Calculated properties

CsK3AuCl3 in Pm-3m / BEEF-vdW / mean atomic volume: 39.1 Å³/atom
Nb2VBi in P4/mmm / DFT (PBEsol) / mean atomic volume: 18.2 Å³/atom
Ta3W in P4/mmm / PET-OMAD-S (machine-learned potential) / mean atomic volume: 17.0 Å³/atom
MnHgCl2 in C2/m / r2SCAN meta-GGA / mean atomic volume: 27.1 Å³/atom
In2GaP3 in I-4m2 / PET-OMat-S (machine-learned potential) / mean atomic volume: 24.5 Å³/atom
SnGe3Te4 in P3m1 / rVV10 / mean atomic volume: 33.4 Å³/atom
HfPdAgAl in F-43m, 20 GPa / GAM / mean atomic volume: 15.5 Å³/atom
NiCuSn4 in P4/mmm / DFT (PBEsol) / mean atomic volume: 20.8 Å³/atom
IrAl7 in Cmmm / r2SCAN meta-GGA / mean atomic volume: 15.0 Å³/atom
ZrRhPtAu in Pmmm / PET-OMAD-S (machine-learned potential) / mean atomic volume: 16.0 Å³/atom
CdZn2S3 in Cc / Stillinger-Weber (force field) / mean atomic volume: 21.4 Å³/atom
Ga4AlN4As in I-4m2, 5 GPa / DFT (PBEsol) / mean atomic volume: 12.6 Å³/atom
LaSc3Se4O4 in C2 / HSE06 hybrid DFT / mean atomic volume: 16.9 Å³/atom
Zn3Mg in P63/mmc / DFT (PBEsol) / mean atomic volume: 15.4 Å³/atom
Sn2Ge5Si in P3m1, -3% [0001] uniaxial strain / r2SCAN meta-GGA / mean atomic volume: 25.0 Å³/atom
Lu2SiO5 (lutetium orthosilicate) in I41/amd / DFT (PBEsol) / mean atomic volume: 13.8 Å³/atom; vs expt.: Lu2SiO5 (C2/c): volume 12.84 Å³/atom (293 K, diffraction)